Simulation summary

crystal; space group; system; functional; result; experiment
LiCaN; Pnma, no. 62; -; HSE06+D3; "theoretical Eg (direct) 2.65 eV; mass density 2.53 g/cm^3"; -
antimony trioxide (Sb2O3); Pmn2_1, no. 31; -; r2SCAN+rVV10; cell volume per atom 17.5 Å3/atom; Sb2O3 (Fd-3m): volume 17.17 Å³/atom (diffraction)
LiPtAl2; Fm-3m, no. 225; -; r2SCAN; "mass density 7.69 g/cm^3; decomposition energy (negative if stable) -23 meV/atom; cohesive energy per atom 4.50 eV/atom; DOS at the Fermi level 0.23 per eV per atom"; -
NbMnSi; P-62m, no. 189; -; r2SCAN, from the Fermi surface; average plasma frequency ωp 1.82 eV; -
Ca2AsI; R-3m, no. 166; -; r2SCAN+rVV10, averaged at 300 K; average hole effective mass 1.664 m_0; -
PdCu3N; Pm-3m; -; PBEsol, Reuss's bound at 300 K; BR (300 K, PBEsol) 181 GPa; -
RbTa2S4; Pmm2, no. 25; -; r2SCAN; net magnetization 0.00 μB per atom; -
Na3O(NO2); Amm2, no. 38; start: HSE06; G0W0@HSE06; "lowest direct HSE06+G0W0 bandgap 4.38 eV; minimum direct gap minus fundamental gap (G0W0 on HSE06) 0.04 eV"; -
ordered LiCd0.75Zn0.25P; Pmn2_1, no. 31; -; r2SCAN; formation enthalpy -0.52 eV/atom; -
PbBiTeI3; P3m1, no. 156; -; vdW-DF3-opt2; "mass density 6.44 g/cm^3; decomposition energy (negative if stable) 6 meV/atom"; -
HgIn2Se2; P-3m1, no. 164; -; r2SCAN+rVV10; "mass density 6.47 g/cm^3; decomposition energy (negative if stable) 40 meV/atom; cohesive energy per atom 2.77 eV/atom"; -
Hg2AuNbF6; Cm, no. 8; no spin; vdW-DF3-opt2; formation enthalpy -2.14 eV/atom; -
3R-copper aluminum oxide; -; -; HSE06; theoretical Eg (direct) 3.98 eV; -
lithium permanganate (LiMnO4); Cmcm, no. 63; -; r2SCAN; net magnetization 0.00 μB per atom; -
Mn2PtAl; I4/mmm, no. 139; -; r2SCAN; "mass density 9.36 g/cm^3; decomposition energy (negative if stable) 107 meV/atom; cohesive energy per atom 4.45 eV/atom; DOS at the Fermi level 0.39 per eV per atom"; -
Rb3AuPb4; P-4m2; -; r2SCAN+rVV10; net magnetization 0.00 μB per atom; -
K2Ag2Cl; P4/mmm, no. 123; -; r2SCAN, for the best-conducting or the mean polarisation; "interband onset energy (interband ε₂ = 1, best-conducting or average polarisation) 4.05 eV; lowest plasmon energy ħω_p (highest-conductivity or averaged polarization) 3.41 eV"; -
lanthanum calcium oxyborate (Ca4LaO(BO3)3); Cm, no. 8; -; at 0 K, r2SCAN; "largest clamped electro-optic coefficient 2.46 pm/V; clamped (n³r)_max 13.3 pm/V; highest ratio of constant-strain n³r to relative permittivity along the field 1.26 pm/V"; -
Tl2HgGeSe4; I-42m, no. 121; -; r2SCAN, of the electrons alone; "birefringence Δn 0.200; RI 3.032"; -
C14 zirconium dialuminide; -; wavelength: 250, thickness: 10; PBE; "C* value in CIELAB colour space 1; solar absorptance of a flat surface 42 %; luminous transmittance T_lum at a film thickness of 10 nm 17 %; width of the spectral range with hyperbolic behavior 0.00 eV"; -
Pd5CdAs; P4/mmm, no. 123; -; r2SCAN+rVV10; "average 700–1350 nm optical absorption per particle volume for a small spherical nanoparticle in water 4.5 μm² per μm³; average 400–700 nm optical absorption per particle volume for a small spherical nanoparticle in water 17.4 μm² per μm³"; -
K2Rh4P3; I4/mmm, no. 139; -; r2SCAN; formation enthalpy -0.74 eV/atom; -
RuOsAu3Al3; P4mm, no. 99; -; PBEsol; net magnetization 0.00 μB per atom; -
iridium oxide (IrO2); P4_2/mnm, no. 136; -; PBEsol; "mass density 11.81 g/cm^3; DOS at the Fermi level 0.46 per eV per atom"; density 11.7 g/cm³